First-principles data

When Sc3InN (Pm-3m) is measured, the volume is 17.60 Å³/atom (diffraction). With PBEsol, we obtain for antiperovskite Sc3InN in Pm-3m, cubic a cell volume per atom of 17.2 Å³/atom.
With r2SCAN, we obtain for RuSi2P2 in Cc a cell volume per atom of 16.0 Å³/atom.